Computed values

| Compound | Space group | System | Method | Remark | Average volume per atom [A^3/atom] | lab value |
|---|---|---|---|---|---|---|
| TiWO5 | Pm | -1% biaxial strain in the (001) plane | r²SCAN | - | 11.8 | - |
| SnMnIn₂Te₄ | I4̄2m | (001) in-plane biaxial strain of +1.6% | PBEsol | - | 29.7 | - |
| CeSi | Pnma | ε_[010] = -1%, uniaxial | CHGNet 0.3.0 (machine-learned potential) | - | 22.9 | unstrained CeSi (Pnma): volume 24.42 Å³/atom (diffraction) |
| GaMg₃C | Pm3̄m | - | PET-MAD-S 1.6 (machine-learned potential) | - | 16.7 | - |
| AlNa₂BC₂ | P6̄m2 | under an applied pressure of 6 GPa | LDA | - | 11.0 | - |
| Zn₂PH | P6̄m2 | under an applied pressure of 4 GPa | PBEsol | - | 15.0 | - |
| 1T-TiSe2 | P-3m1 | at 2 GPa | SevenNet-0 (machine-learned potential) | - | 21.7 | TiSe2 (P-3m1) at ambient pressure: volume 21.80 Å³/atom (diffraction) |
| NbC | P6₃/mmc | - | CHGNet 0.3.0 (machine-learned potential) | - | 13.5 | NbC (Fm-3m): volume 11.16 Å³/atom (diffraction) |
| LiBSiS₄ | I4̄ | - | SevenNet-l3i5 (machine-learned potential) | - | 18.6 | - |
| Sn₄Ni₃ | C2/m | - | PET-OMat-S (machine-learned potential) | - | 18.2 | volume 17.86 Å³/atom (diffraction) |
| cubic TiH₂ | - | - | PBEsol | - | 7.0 | volume 7.42 Å³/atom (diffraction) |
| AlCoNaF₆ | P321 | - | PBE+U | - | 11.8 | - |
| ZnSiO₃ | C2/m | ε_[010] = -0.75%, uniaxial | rigid-ion Morse (force field) | doubtful: it relaxed to a cell whose proportions differ from the given one's by over 8% | 10.8 | unstrained ZnSiO3 (C2/c): volume 11.05 Å³/atom (diffraction) |
| Co₃Rh | Cmc2₁ | - | SevenNet-0 (machine-learned potential) | - | 11.7 | - |
| CuBSi | P6₃/mmc | - | MACE-MPA-0 (machine-learned potential) | - | 11.8 | - |
| ZrCuPb | P63/mmc | - | PET-OMat-S (machine-learned potential) | - | 19.8 | - |
| beta-SiBr₄ | - | ε_[001] = +1.5%, uniaxial | LDA | - | 30.2 | unstrained SiBr4 (P21/c): volume 33.91 Å³/atom (147 K, diffraction) |
| Al₂GaSrSi | P3̄m1 | ε_[11̄00] = -1%, uniaxial | PBE | - | 23.5 | - |
| B6AsSb5 | P3m1 | - | TPSS | - | 17.6 | - |
| WSTe | P-6m2 | +2.4% uniaxial strain along [11-20] | MACE-MPA-0+D3(BJ) (machine-learned potential) | - | 21.4 | - |
| AgNaKI₃ | Pmm2 | - | PET-MAD-S 1.6 (machine-learned potential) | - | 38.9 | - |
| Cu₅Na₃O₄ | Cm | (001) in-plane biaxial strain of -1.6% | PET-OMat-S+D3(BJ) (machine-learned potential) | - | 13.4 | - |
| CoNiB | Fmmm | at 16 GPa | SCAN | doubtful | 8.1 | - |
| CoMnBe₂ | Fm3̄m | - | MACE-MPA-0 (machine-learned potential) | - | 9.4 | - |